Simulation summary

With DFT (r2SCAN), we obtain for LaCrOSe2 [C2/m] a V/N of 19 A^3/atom. Calculations on MnAu4Zn3 [P4/mmm] with MACE-MPA-0 (machine-learned potential) (remark: not the ground state) yield a V/N of 16 A^3/atom. Calculations on BTeS [P-1] with r²SCAN+D3(BJ) yield a V/N of 26 A^3/atom. Calculations on the calcium mercury germanide CaHgGe [P4/nmm] with DFT (PBEsol) yield a V/N of 23 A^3/atom. Calculations on As$_2$OS$_2$ [C2/m] with r²SCAN+D3(BJ) yield a V/N of 19 A^3/atom. With hybrid DFT (HSE06), we obtain for SrCaMgAsSb [Cmc21] a V/N of 30 A^3/atom. With PET-MAD-S 1.6 (machine-learned potential), we obtain for Zn$_2$Cd$_3$STe$_4$ [Cm] a V/N of 30 A^3/atom. Calculations on MgYCu intermetallic [P$\bar{6}$2m] with DFT-LDA yield a V/N of 20 A^3/atom. With DFT (r2SCAN), we obtain for LaNi$_2$SbC [Cmcm] a V/N of 17 A^3/atom. Calculations on NaFeGe2O6 [C2/c] with MACE-MPA-0 (machine-learned potential) (remark: not the ground state) yield a V/N of 12 A^3/atom. Calculations on the zirconium molybdenum tungsten oxide ZrMoWO$_8$ [P3m1] with PET-OMat-S+D3(BJ) (machine-learned potential) yield a V/N of 17 A^3/atom. Calculations on the titanium arsenide Ti$_2$As [I4/mmm] with BEEF-vdW yield a V/N of 16 A^3/atom. With TM, we obtain for rock salt LaTe [Fm$\bar{3}$m] a V/N of 33 A^3/atom. Measurements on it find a volume of 33.11 Å³/atom (diffraction). Calculations on the francium niobium bromide Fr$_2$NbBr$_6$ [Fm$\bar{3}$m] with DFT (PBEsol) yield a V/N of 35 A^3/atom. With rVV10, we obtain for PtTeSe$_3$S [P1] a V/N of 25 A^3/atom. Calculations on P$_2$Se$_3$ [C2/m] with r²SCAN+D3(BJ) yield a V/N of 23 A^3/atom. With hybrid DFT (HSE06), we obtain for Nb$_2$FePtSn$_2$ intermetallic [I$\bar{4}$2d] a V/N of 19 A^3/atom. Calculations on NiPd$_3$Al$_4$Pb$_4$ intermetallic [P$\bar{4}$3m] with DFT (PBEsol) yield a V/N of 20 A^3/atom. Calculations on Sr$_8$SiGe$_3$O$_{16}$ [P1] with rigid-ion Morse (force field) yield a V/N of 15 A^3/atom. Calculations on In$_3$P$_2$Sb [Cmc2$_1$] with PET-OMAD-S (machine-learned potential) yield a V/N of 28 A^3/atom. With DFT (PBEsol), we obtain for AgAuSn$_2$ intermetallic [Pnnm] a V/N of 22 A^3/atom. With hybrid DFT (HSE06), we obtain for the tin silicide SnSi$_3$ [P1] a V/N of 21 A^3/atom. With DFT (PBEsol), we obtain for the barium manganese germanide BaMn$_2$Ge$_2$ [I4/mmm] a V/N of 20 A^3/atom. Calculations on Li$_3$PTe$_4$ [Pmn2$_1$] with DFT (r2SCAN) yield a V/N of 30 A^3/atom.